Calculated properties

Compound & Space group & Case & Method & Remark & Result & observed \\
\hline
K$_{4}$HF$_{3}$ & Pm-3m, No. 221 & - & r2SCAN meta-GGA & - & volume 19.4 Å³ per atom & - \\
C$_{18}$H$_{4}$Cl$_{4}$As$_{4}$S$_{4}$ & P-1, No. 2 & +3% uniaxial strain along [001] & r2SCAN+D4 & - & mean electron mass 2.35 electron masses & - \\
Sr2UNiO6 & Fm-3m & - & HSE12s & - & largest spin moment on one atom 1.754 μB & - \\
CuCrO$_{2}$ & P6$_{3}$/mmc, No. 194 & -1.5% biaxial strain in the (0001) plane & GGA-PBEsol & - & volume 10.5 Å³ per atom & unstrained CuCrO2 (P63/mmc): volume 10.92 Å³/atom (diffraction) \\
CrZn & P4/mmm, No. 123 & - & SevenNet-l3i5 (machine-learned potential) & not the ground state & volume 12.6 Å³ per atom & - \\
K$_{3}$OsS$_{4}$ & I4/mmm, No. 139 & on the lattice of Rb3OsS4 & DFT-LDA & - & density of states within about 0.2 eV of the Fermi level 0.935 states/eV per atom; largest spin moment on one atom 0.000 μB & - \\
brannerite-type ZnV2O6 & C2/m & - & r2SCAN meta-GGA & - & lattice constant a 9.260 Å; lattice constant b 3.496 Å; density 4.431 g/cm³; mean distance to the nearest neighbour 1.746 Å; β of the conventional cell 112.0 °; longest distance from O to its first shell of neighbours 1.844 Å & a = 9.265, b = 3.524, c = 6.589 Å (monoclinic ambient phase, 300 K, powder XRD, on the paper's own axes); ZnV2O6 (C2): density 4.38 g/cm³ (single crystal, X-ray density) \\
Cr$_{2}$Co$_{3}$ & I4/mmm, No. 139 & - & SevenNet-l3i5 (machine-learned potential) & - & volume 10.7 Å³ per atom & - \\
LaNi2S4 & I41/a & spins alternating (110) planes & GGA-PBEsol & - & volume 17.9 Å³ per atom & - \\
Co2Pt6Ni & Fmmm & - & PET-OMat-S (machine-learned potential) & without LO-TO splitting & top optical phonon 238 cm⁻¹ & - \\
Hf$_{2}$PbC & P6$_{3}$/mmc, No. 194 & - & r2SCAN meta-GGA & - & volume 17.9 Å³ per atom & - \\
In$_{4}$Al$_{2}$N$_{3}$As$_{3}$ & P3m1, No. 156 & at 3 GPa & r2SCAN meta-GGA & - & density of states within about 0.4 eV of the Fermi level 0.100 states/eV per atom & - \\
GaAlBAs$_{3}$ & Cm, No. 8 & on the lattice of GaAlBP3 & r2SCAN meta-GGA & doubtful: the result may have an error that comes from the set-up or the analysis & mean distance from the As site to its first shell of neighbours 2.153 Å & - \\
K$_{5}$AuP$_{2}$ & R-3m, No. 166 & - & GGA-PBEsol & - & bulk modulus 22 GPa & - \\
MgCeNi$_{2}$P$_{2}$ & P-3m1, No. 164 & - & r2SCAN meta-GGA & - & lattice constant a 3.907 Å; lattice constant c 7.069 Å; density 6.109 g/cm³; mean distance to the nearest neighbour 2.447 Å & - \\
BaSnBi$_{2}$ & Cmcm, No. 63 & +2% biaxial strain in the (100) plane & MACE-MPA-0 (machine-learned potential) & - & energy relative to the unstrained cell 2.286 meV/atom; mean in-plane stress, positive in tension 0.508 GPa & - \\
TaS$_{2}$ & R-3m, No. 166 & +1% uniaxial strain along [0001] & r2SCAN+D3(BJ) & - & lattice constant a 3.362 Å; lattice constant c 36.24 Å; density 6.885 g/cm³; mean distance to the nearest neighbour 2.465 Å; shortest distance from S to its first shell of neighbours 2.465 Å; longest distance from S to its first shell of neighbours 2.466 Å & unstrained TaS2 (delta, R-3m): a = 3.34, c = 35.94 Å; unstrained TaS2 (hexagonal, P63/mmc): density 6.86 g/cm³ \\
CuFe$_{5}$Se$_{8}$ & F-43m, No. 216 & - & PBEsol+SOC & doubtful & net moment 0.20 μB per atom & - \\
NbCo$_{3}$ & R-3m, No. 166 & - & GGA-PBEsol & - & volume 11.6 Å³ per atom & - \\
NaLiZnTe$_{2}$ & P3m1, No. 156 & +3% biaxial strain in the (0001) plane & optB88-vdW+U & - & calculated smallest direct gap 0.807 eV & - \\
ordered Al$_{0.75}$Ga$_{0.25}$O & C2, No. 5 & - & vdW-DF3-opt2 & doubtful & mean electron mass 0.93 electron masses & - \\
Cu5Pt3 & P4/mmm & - & BEEF-vdW & - & density of states within about 0.2 eV of the Fermi level 0.534 states/eV per atom & - \\
ordered Ba$_{0.5}$Sr$_{0.5}$PbSe$_{2}$ & P2/m, No. 10 & - & TASK & - & mean electron mass 0.31 electron masses & - \\
C10H10AgN2S8 & P-1 & - & rVV10 & - & energy of formation -0.02 eV per atom & - \\